We ran rev-vdW-DF2 on Ge2SbAlSe5 (P3m1) (-1.6% biaxial strain in the (0001) plane) and found that its lattice constant a is 3.847 Å, its lattice parameter c is 16.11 Å, its ρ is 5.540 g cm⁻³, its average nearest-neighbor distance ⟨dNN⟩ is 2.695 Å, its minimum first-shell distance around Ge is 2.726 Å and its longest Ge–X distance (X = first-shell neighbor) is 2.852 Å. We ran PBE+U on rhombohedral MoCo3Cu2O8 (R-3m) and found that its lattice constant a is 6.015 Å and its lattice parameter c is 14.84 Å. When tetragonal Ni2AsBr (P-4m2) is calculated with PBEsol, the lattice constant a is 3.265 Å, the lattice parameter c is 6.690 Å, the ρ is 6.337 g cm⁻³, the average nearest-neighbor distance ⟨dNN⟩ is 2.299 Å, the minimum first-shell distance around Ni is 2.260 Å and the longest Ni–X distance (X = first-shell neighbor) is 2.417 Å. We ran LDA on diamond-cubic elemental tin and found that its lattice constant a is 6.477 Å, its ρ is 5.804 g cm⁻³, its average nearest-neighbor distance ⟨dNN⟩ is 2.804 Å, its minimum first-shell distance around Sn is 2.804 Å and its longest Sn–X distance (X = first-shell neighbor) is 2.804 Å. In the lab, it shows a = 6.489 Å (α, diamond, below 13 C) and a density of 5.75 g/cm³ (grey tin, 293 K). When tetragonal WRuO5 (I4mm) (pressurized to 3 GPa) is calculated with PBEsol, the lattice constant a is 5.196 Å, the lattice parameter c is 8.457 Å, the ρ is 5.308 g cm⁻³, the average nearest-neighbor distance ⟨dNN⟩ is 1.833 Å, the minimum first-shell distance around W is 1.778 Å and the longest W–X distance (X = first-shell neighbor) is 1.855 Å. We ran PBE+D3(BJ) on demicheleite-(Cl) (BiSCl) (Pnma) and found that its lattice constant a is 7.780 Å, its b-axis length is 3.988 Å, its lattice parameter c is 9.750 Å, its ρ is 6.071 g cm⁻³ and its average nearest-neighbor distance ⟨dNN⟩ is 2.731 Å. Experimentally, BiSCl (Pnma) has a = 7.75, b = 3.994, c = 9.976 Å (powder X-ray diffraction, on the paper's own axes) and a density of 6.04 g/cm³ (298 K, X-ray). When an ultrathin sheet of SnGeBi4Te8 (-1% in-plane uniaxial strain perpendicular to the shortest lattice vector) is calculated with PBEsol, the lattice constant a is 4.312 Å, the b-axis length is 7.386 Å, the average nearest-neighbor distance ⟨dNN⟩ is 3.000 Å, the thickness d from the bottommost to the topmost atom is 11.30 Å, the minimum first-shell distance around Te is 2.771 Å and the longest Te–X distance (X = first-shell neighbor) is 3.298 Å. When trigonal Al3B3N4As2 (P3m1) (pressurized to 4.5 GPa) is calculated with r²SCAN+D3(BJ), the lattice constant a is 2.918 Å, the lattice parameter c is 19.25 Å, the ρ is 3.734 g cm⁻³, the average nearest-neighbor distance ⟨dNN⟩ is 1.830 Å, the minimum first-shell distance around As is 2.028 Å and the longest As–X distance (X = first-shell neighbor) is 2.492 Å.